[HSE06@PBE] Sn4S5Se3 (No. 156): calculated direct gap Eg,dir = 1.667 eV; vs experimental value: SnS1.25Se0.75 (alloy, P-3m1): optical gap = 1.71 eV (300 K, piezoreflectance)
[PBEsol+D3(BJ)] GaIn7Al4N12 (No. 156), neutral aluminum vacancy defect (site 1 of 2), 24-atom cell, from the pure elements (remark: doubtful: it includes the strain energy of another functional's geometry): ΔEf = 8.5 eV